Simulation summary

* orthorhombic ordered Ga0.4Al0.6P0.2As0.8 [Imm2], (010)-oriented surface, 8.0 Å thick: r2SCAN electron affinity 4.1 eV
* inverse Heusler Mn2CoGa, (110)-oriented surface, 6.0 Å thick: r2SCAN magnetic moment 2.2 μB/atom
* orthorhombic dibarium silicide [Pnma]: WC (remark: doubtful: it includes the strain energy of another functional's geometry) formation energy -0.5 eV/atom [experiment: formation enthalpy = -107 kJ/mol (powder, Knudsen effusion vapour pressures)]
* LaH2I [P-3m1], sheet, 1 layer: N12-SX calculated smallest direct gap 3.488 eV, hole mass (harmonic mean over directions) 0.901 m_e
* monoclinic ordered CuAl0.5In0.25Ga0.25O2 [C2/m]: SOGGA (remark: doubtful: it includes the strain energy of another functional's geometry) formation energy -1.6 eV/atom
* BaPdIn [C2/m], (110) surface, 8.8 Å film: r2SCAN surface energy 0.8 J/m2
* CrFe2Ni5 [I4/mmm]: PBEsol (remark: doubtful) elastic constant C13 168.6 GPa, elastic constant C33 329.4 GPa, elastic constant C44 155.2 GPa, largest spin moment on one atom 2.575 μB, Poisson's ratio (Hill average) 0.278, longitudinal speed of sound in a polycrystal 6.382 km/s
* La5CoSn [P4/mmm], neutral Sn vacancy, 28-atom cell: PBEsol density of states within about 0.4 eV of the Fermi level 1.244 states/eV per atom
* BaCu2Al [Pmmn], (010) surface, 6.9 Å film: r2SCAN work function 3.5 eV
* Rh3Ni [Pmmm], (110) surface, 4.3 Å film: LDA density of states within about 0.2 eV of the Fermi level 2.037 states/eV per atom
* δ-Pd2Al3, Pb dopant on an Al site (11-fold site), 1 out of 27: rev-vdW-DF2 (remark: doubtful: it includes the strain energy of another functional's geometry) substitution energy 2.0 eV
* MgScNb2N4 [P2/m], neutral Sc-on-Mg antisite, 32-atom cell: r2SCAN+SOC density of states within about 0.4 eV of the Fermi level 0.307 states/eV per atom
* PdCu2Se4 [Imma], neutral Se vacancy (next to 3 Cu and 1 Pd), 28-atom cell: r2SCAN+SOC density of states within about 0.4 eV of the Fermi level 0.588 states/eV per atom
* monoclinic ordered MoSe1.6Te0.4 [Cm], sheet, 1L nanosheet: r2SCAN+D3(BJ) mean distance to the nearest neighbour 2.548 Å, height between the outermost atoms 3.842 Å, lattice constant a 3.350 Å, lattice constant b 28.94 Å
* orthorhombic ScAlGe [Cmcm], (010)-oriented surface, 4.9 Å thick: r2SCAN mean distance to the nearest neighbour 2.758 Å, distance between the film's outermost nuclei 3.023 Å, shortest distance between two atoms 2.757 Å
* HfCoAl [P31m], neutral Co vacancy (6-fold site), 27-atom cell, from the pure elements: MACE-MPA-0 (machine-learned potential) formation energy 1.1 eV
* trigonal Sr3HfV2O9 [P-3m1], Cr dopant on a vanadium site, 1 out of 4: BLYP (remark: doubtful: it includes the strain energy of another functional's geometry) substitution energy 1.4 eV
* orthorhombic Ce4Cu3PtIn2 [Amm2]: PET-OMat-S (machine-learned potential) transverse speed of sound in a polycrystal 1.745 km/s, elastic Debye temperature 205.4 K
* tetragonal YInV2O8 [I-4m2], Mo dopant on a vanadium site (site 2 of 2), 1 out of 8: LDA (remark: doubtful: it includes the strain energy of another functional's geometry) substitution energy 2.6 eV
* monoclinic Ba4GaFeSe2 [Pm]: HSE06 largest spin moment on one atom 3.113 μB
* rhombohedral Hf2ZrN2 [R3m], C dopant on a N site (site 1 of 2), 1 out of 14: r2SCAN substitution energy 1.5 eV
* monoclinic K2SnBr4 [C2/m], (100)-oriented surface, 12.4 Å thick: PBEsol electron affinity 3.4 eV
* rock-salt magnesium selenide [Fm-3m], Bi dopant on a Se site, 1 out of 27: HSE12 net spin moment of the cell 1 μB, largest spin moment on one atom 0.329 μB
* trigonal SbTe [P-3m1], Mo dopant on a Sb site (site 1 of 3), 1 out of 18: B1WC calculated widest gap near the Fermi level 0.379 eV, calculated gap between filled and empty levels 0.379 eV, net spin moment of the cell 3 μB, largest spin moment on one atom 2.293 μB